First-principles data

We ran MACE-MPA-0 (machine-learned potential) on zinc-blende mercury selenide (F-43m, cubic) (-1.2% isotropic strain within the (111) plane) and found that its volume per atom is 30.6 Å^3/atom. Measurements on unstrained HgSe (F-43m) find a volume of 28.07 Å³/atom (diffraction).

We ran GFN1-xTB (tight binding) on ordered InP0.75As0.25 (Cm, monoclinic) (+1.5% isotropic strain within the (001) plane) and found that its volume per atom is 27.3 Å^3/atom.

When bcc sodium is calculated with r2SCAN+D3(BJ), the volume per atom is 37.1 Å^3/atom. When Na (Im-3m) is measured, the volume is 37.71 Å³/atom (5 K, diffraction).

When 1T-SnSSe is calculated with PBE+D3(BJ), the volume per atom is 23.9 Å^3/atom.

We ran DFT (PBEsol) on SnGeSeTe (Cm) and found that its volume per atom is 26.2 Å^3/atom.

When Li2PbSi (P63/mmc, hexagonal) (2 GPa) is calculated with CHGNet 0.3.0 (machine-learned potential), the volume per atom is 20.1 Å^3/atom.

When Ca2YInTe5 (P21, monoclinic) is calculated with DFT (PBE), the volume per atom is 32.9 Å^3/atom.

When WMo3Se8 (Imm2) is calculated with rev-vdW-DF2, the volume per atom is 20.5 Å^3/atom.

We ran DFT (PBE) on LuInSi2O7 (C2, monoclinic) and found that its volume per atom is 12.7 Å^3/atom.

When Cd4SSeTe2 (P3m1) is calculated with Stillinger-Weber (force field), the volume per atom is 29.9 Å^3/atom.

When Sc2AgCuCl8 (P-4, tetragonal) (+4.5% isotropic strain within the (110) plane) is calculated with SevenNet-l3i5 (machine-learned potential), the volume per atom is 31.6 Å^3/atom.

When Ta2NbWO8 (C2/m, monoclinic) (C2/m-ordered) is calculated with PET-OMAD-S (machine-learned potential), the volume per atom is 11.5 Å^3/atom.